Th2Al2C3 (Pnnm), La substituting for Th, 1 in 8
functional: r2SCAN+SOC
N(E) within ~0.4 eV of E_F: 0.215 states/eV per atom

A15 Nb3Ge (Pm-3n), Pt substituting for Ge, 1 in 8
functional: revTPSS
N(E) within ~0.4 eV of E_F: 1.002 states/eV per atom

IrNi2 (I4/mmm)
functional: LDA
N(E) within ~0.4 eV of E_F: 1.712 states/eV per atom

Nb4B7C (P-6m2)
functional: HISS
N(E) within ~0.4 eV of E_F: 0.146 states/eV per atom

MgZr3Co4 (C2/m)
functional: PBEsol
N(E) within ~0.4 eV of E_F: 0.709 states/eV per atom
spin polarization near the Fermi level: 10.21 %
highest spin magnetic moment among all atomic sites: 0.697 μB

L12 MnNi3, Mo atom occupying a Ni lattice site, with 16.7% molybdenum
functional: r2SCAN+rVV10
remark: doubtful: the average over energy may be far from the value at the Fermi level itself, and can even change the other way
N(E) within ~0.4 eV of E_F: 0.663 states/eV per atom
spin polarization near the Fermi level: -45.64 %

Mn2Au3 (Fmmm), neutral Mn vacancy, 30-atom simulation cell
functional: PBEsol
N(E) within ~0.4 eV of E_F: 0.496 states/eV per atom
spin polarization near the Fermi level: 0.53 %
net spin magnetic moment per cell: 4.084 μB
highest spin magnetic moment among all atomic sites: 3.942 μB

ZrNi4Ag (F-43m)
functional: AM05
N(E) within ~0.4 eV of E_F: 0.785 states/eV per atom

Sc2ZrNiCu2Ga3 (Amm2)
functional: vdW-DF3-opt1
N(E) within ~0.4 eV of E_F: 0.527 states/eV per atom

Sr2Pd4PSb3 (P-4m2), S atom occupying a P lattice site, 1 of 4 replaced
functional: r2SCAN+rVV10+SOC
N(E) within ~0.4 eV of E_F: 0.458 states/eV per atom

AgGa2Se4 (P-42m), Cd atom occupying an Ag lattice site, 1 of 4 replaced
functional: optB88-vdW
N(E) within ~0.4 eV of E_F: 0.396 states/eV per atom

Pt3ZnSb2 (Cmcm)
functional: r2SCAN
N(E) within ~0.4 eV of E_F: 0.359 states/eV per atom
Hill shear modulus: 43.27 GPa
E_VRH: 117.5 GPa
Poisson's ratio (Hill): 0.358
polycrystalline P-wave velocity: 3.909 km/s
polycrystalline shear wave velocity: 1.840 km/s

TiIr2Ga (I4/mmm), neutral Ir-on-Ga antisite, 32-atom simulation cell
functional: PBEsol
N(E) within ~0.4 eV of E_F: 0.351 states/eV per atom

Zr2NiAl8 (P4/mmm), Co atom occupying a Ni lattice site, 1 of 4 replaced
functional: mBEEF
N(E) within ~0.4 eV of E_F: 0.357 states/eV per atom

Y6Zn5Sn (Immm)
functional: SCAN+rVV10
N(E) within ~0.4 eV of E_F: 0.667 states/eV per atom

PdNi7 (R-3m)
functional: PBEsol
N(E) within ~0.4 eV of E_F: 1.498 states/eV per atom
spin polarization near the Fermi level: -65.74 %
highest spin magnetic moment among all atomic sites: 0.706 μB

hexagonal Ti3Sn, Ag atom occupying a Sn lattice site, with 16.7% silver
functional: r2SCAN+D3(BJ)
remark: doubtful: the average over energy may be far from the value at the Fermi level itself, and can even change the other way
N(E) within ~0.4 eV of E_F: 1.043 states/eV per atom

MoVS3Se (P1), Sb atom occupying a Mo lattice site (next to 4 S and 2 Se), 1 of 4 replaced
functional: r2SCAN
N(E) within ~0.4 eV of E_F: 0.502 states/eV per atom

PtCu (Pmc21), Al atom occupying a Pt lattice site (next to 9 Cu and 3 Pt), 1 of 12 replaced
functional: r2SCAN+SOC
N(E) within ~0.4 eV of E_F: 0.560 states/eV per atom

Zr4CuAs (P4/mcc), Pd atom occupying a Cu lattice site, 1 of 4 replaced
functional: PBEsol
N(E) within ~0.4 eV of E_F: 0.877 states/eV per atom

Sc3ZnAl3Si2 (P-62m), Au atom occupying a Zn lattice site, with 16.7% gold
functional: PBEsol
N(E) within ~0.4 eV of E_F: 0.497 states/eV per atom

Ca2LaCu4Si4 (Immm)
functional: HISS
N(E) within ~0.4 eV of E_F: 0.326 states/eV per atom

SnC2Si5 (P-42m)
functional: PBEsol
N(E) within ~0.4 eV of E_F: 0.368 states/eV per atom
maximum zone-centre phonon frequency ω_max of the modelled cell: 836.6 cm^-1

CoPtNiAl3 (P4/mmm), Ag atom occupying a Pt lattice site, 1 of 8 replaced
functional: r2SCAN+rVV10
N(E) within ~0.4 eV of E_F: 0.415 states/eV per atom

Ti3MnRh2 (P4/mmm)
functional: r2SCAN
N(E) within ~0.4 eV of E_F: 0.704 states/eV per atom

L21 TiPd2Al, Hf atom occupying a Ti lattice site, 1 of 8 replaced
functional: LDA
N(E) within ~0.4 eV of E_F: 0.743 states/eV per atom

BaCaNi4Ge2 (P-6m2)
functional: r2SCAN
N(E) within ~0.4 eV of E_F: 0.595 states/eV per atom

Ni8Si7Ge (R3)
functional: r2SCAN
N(E) within ~0.4 eV of E_F: 0.337 states/eV per atom
mixing enthalpy with respect to P213 NiSi and P213 NiGe: 9.318 meV atom⁻¹

4H-metallic silver (P63/mmc), Cu at a substitutional site (site 2 of 2), 1 of 36 replaced
functional: PBEsol
N(E) within ~0.4 eV of E_F: 0.283 states/eV per atom

CaRhBi2 (P4/nmm), Pb atom occupying a Bi lattice site (8-fold site), 1 of 16 replaced
functional: HSE06
N(E) within ~0.4 eV of E_F: 0.472 states/eV per atom

Cu4Al7NiO16 (P2/m), long dopant–dopant distance
functional: optPBE-vdW
N(E) within ~0.4 eV of E_F: 0.483 states/eV per atom
spin polarization near the Fermi level: -61.11 %
net spin magnetic moment per cell: 5.997 μB
highest spin magnetic moment among all atomic sites: 0.561 μB

B2 iron monoaluminide
functional: r2SCAN+rVV10
N(E) within ~0.4 eV of E_F: 1.026 states/eV per atom
spin polarization near the Fermi level: -79.18 %
highest spin magnetic moment among all atomic sites: 0.870 μB
experimental value: ordered moment 0 μB (for Fe)